| Crystal | Symmetry | Case | Method | Volume [Å³ per atom] | experiment |
|---|---|---|---|---|---|
| FeCr2O4 | Fd-3m | -1% biaxial strain in the (001) plane | MACE-MPA-0 (machine-learned potential) | 11.1 | unstrained FeCr2O4 (Fd-3m): volume = 10.50 Å³/atom (diffraction) |
| Ta4CrC5 (tantalum chromium carbide) | No. 166 | -1% (10-10) biaxial strain | PET-OMat-S (machine-learned potential) | 10.6 | - |
| ordered MgS0.25Se0.75 | No. 6 | - | PBEsol | 25.2 | - |
| V3GeS4O | P-6m2 | - | PBE | 17.2 | - |
| Ba2GdAg5Se6 (barium gadolinium silver selenide) | No. 12 | - | PBE+U | 26.4 | - |
| PbAl2SnO6 (lead aluminum tin oxide) | No. 123 | at 1.5 GPa | PBEsol | 10.3 | - |
| Sc2VN3 (scandium vanadium nitride) | No. 164 | - | LDA | 9.8 | - |
| IrSi2 (iridium silicide) | No. 225 | -1.2% [001] uniaxial strain | PBEsol | 15.2 | - |
| MoVP2I2 | P-6m2 | - | rev-vdW-DF2 | 23.9 | - |
| CrNbN2 (chromium niobium nitride) | No. 123 | -0.8% [001] uniaxial strain | PBEsol | 9.6 | - |
| Cd7S5Se2 | No. 160 | -1% [1-100] uniaxial strain | PET-MAD-S 1.6+D3(BJ) (machine-learned potential) | 25.8 | - |
| cubic CsO4Cl | No. 216 | - | PBE | 22.0 | volume = 21.01 Å³/atom (diffraction) |
| W2SSe3 | P-6m2 | - | PBE+D3(BJ) | 19.2 | - |
| ordered Hf0.5Ti0.5O2 | No. 119 | -3% (100) biaxial strain | SevenNet-0 (machine-learned potential) | 12.5 | - |
| LaGa2 | P6/mmm | - | PBEsol | 23.3 | volume = 23.72 Å³/atom (293 K, diffraction) |
| rutile germanium dioxide | - | - | rigid-ion Morse (force field) | 9.4 | volume = 9.20 Å³/atom (diffraction) |